Ag5Ni3 (P2/m) / PBEsol / bulk modulus 147 GPa
C10H22MnN4O16P4 (P-1), at p = 2.5 GPa / rVV10 / volume per atom 9 Å³ per atom; vs measured: C10H22MnN4O16P4 (P-1) at ambient pressure: volume 9.59 Å³/atom (291 K, diffraction)
CuSnSb2 (I-42d), +1.5% biaxial strain in the (001) plane / HSE06 / density of states within about 0.2 eV of the Fermi energy 0.449 states/eV per atom
C14H14I2N2OZn (P-1) / LDA (remark: doubtful: it includes the strain energy of another functional's geometry) / enthalpy of formation -0.2 eV per atom
BiCuO2 (R-3m) / r²SCAN (remark: without LO-TO splitting) / top zone-centre optical mode 628 cm-1
La3ScPt4 (P4/mmm) / r²SCAN / polycrystalline shear modulus in the Voigt-Reuss-Hill approximation 21.20 GPa / VRH-averaged elastic modulus E 59.51 GPa / elastic tensor component C11 134.4 GPa / elastic tensor component C12 78.08 GPa / elastic tensor component C13 84.10 GPa / elastic tensor component C33 167.0 GPa
Nb3Cr8Zn (P3m1) / HSE06 / density of states within about 0.4 eV of the Fermi energy 0.568 states/eV per atom
ordered Zr0.5Ti1.5B (P-1), (100) biaxial strain, ε = -1.5% / r2SCAN+D3(BJ)-ATM / volume per atom 14 Å³ per atom
MoAu8 (I4/mmm) / PBEsol / mass per unit volume 18.28 g/cm³ / mean distance to the closest neighbouring atom 2.806 Å / lattice parameter a 8.949 Å / lattice parameter c 3.793 Å / ⟨dNN⟩ (Mo site, 12-fold coordination) 2.848 Å
C5H14ClN3 (P2_1/c) / optB88-vdW / calculated E_gap 4.2 eV
SrMg2Hg6 (Immm), on the lattice of SrMg2Zn6 / HSE03 / density of states within about 0.2 eV of the Fermi energy 0.333 states/eV per atom
MoNi5Al4 (P4/mmm), (001) biaxial strain, ε = +0.5% / PET-OMat-S (machine-learned potential) / strain energy per atom 0.209 meV per atom / average in-plane stress (σxx + σyy)/2 (tensile > 0) 0.552 GPa
ZnSc2GeN4 (I-42m), on the lattice of ZnGa2GeN4 / N12 / polycrystalline shear modulus in the Voigt-Reuss-Hill approximation 35.20 GPa / VRH-averaged elastic modulus E 101.0 GPa / elastic tensor component C11 275.6 GPa / elastic tensor component C12 251.4 GPa / elastic tensor component C13 240.0 GPa
manganous sulfide (R-3m) / LDA / hole conductivity effective mass (directional harmonic mean) 0.241 m₀ / maximum atom-resolved spin moment 4.363 μB; vs measured: MnS (α, Fm-3m): ordered moment 5 μB (for Mn, low temperature, neutron diffraction)
HfAl2F8 (C2/m) / PBEsol / enthalpy of formation -3.3 eV per atom
NaCuI6 (P-1) / PBEsol+U (remark: doubtful: it relaxed to a cell whose proportions differ from the given one's by over 8%) / volume per atom 39 Å³ per atom
LuCuO2 (R-3m) / optPBE-vdW / CBM effective mass 0.64 m₀
C4H20Cl6Ir2O6 (P-1), at 4 GPa / r2SCAN+D3(BJ) (remark: doubtful) / CBM effective mass 2.60 m₀
PdSn3P4 (Pc) / MS2 (remark: doubtful: it includes the strain energy of another functional's geometry) / enthalpy of formation 0.0 eV per atom
Pb2ZrTiN4 (P4mm), cell parameters taken from Ba2ZrTiN4 / GLLB-SC / calculated Eg (direct) 1.329 eV
Mg2BeZn2Te5 (I-4m2), -2.4% uniaxial strain along [110], other dimensions held / MS0 / strain energy per atom 3.521 meV per atom / uniaxial normal stress (compression negative) -1.673 GPa
LiO2Cl (Cmcm) / PBEsol / calculated E_gap 2.5 eV
ordered Ti5Ta0.5Nb0.5 (C2/m), (001) biaxial strain, ε = +1.2% / r2SCAN+rVV10 / volume per atom 17 Å³ per atom
Rb2CaMgSb2 (P-4m2) / vdW-DF3-opt2 (remark: doubtful) / hole conductivity effective mass (directional harmonic mean) 0.851 m₀
Zr3Co2Cu (P4/mmm), +1% biaxial strain in the (001) plane / vdW-DF3-opt1 / density of states within about 0.2 eV of the Fermi energy 0.940 states/eV per atom
Hf5IrGa2 (I4/mmm) / HSE06 / softest optical mode frequency at q = 0 (negative if unstable) 82.97 cm-1
Ce2AsCl2I (P4mm), +2% uniaxial strain along [001] / PET-OMat-S (machine-learned potential) / strain energy per atom 2.602 meV per atom / uniaxial normal stress (compression negative) 1.482 GPa
Y3AlN (Pm-3m) / HSE06 / density of states within about 0.2 eV of the Fermi energy 0.334 states/eV per atom
Hf2TaWS8 (P3m1) / HSE06 (remark: doubtful: it includes the strain energy of another functional's geometry) / enthalpy of formation -1.2 eV per atom
ordered SnS1.5Se0.5 (P-1) / HSE06+D3 / volume per atom 25 Å³ per atom
MgFePd6 (P4/mmm), (001) biaxial strain, ε = +2% / LDA / density of states within about 0.2 eV of the Fermi energy 0.904 states/eV per atom / degree of spin polarisation around EF -6.80 % / maximum atom-resolved spin moment 3.067 μB / magneto-crystalline anisotropy energy per atom (positive values indicate an easy axis) -0.019 meV per atom / volumetric magnetocrystalline anisotropy Kmc (positive for easy axis, negative for easy plane) -0.204 MJ/m³ / M_orb for the most magnetic atomic species 0.083 μB
HfTiSSe2Te (Pm), [001], [010] shear strain component = +2.25% / rev-vdW-DF2 (remark: doubtful: the cells may differ in a second way, such as a distortion that only some of them made, so their differences needn't come from the stated change) / density of states within about 0.2 eV of the Fermi energy 0.205 states/eV per atom / strain energy per atom 0.911 meV per atom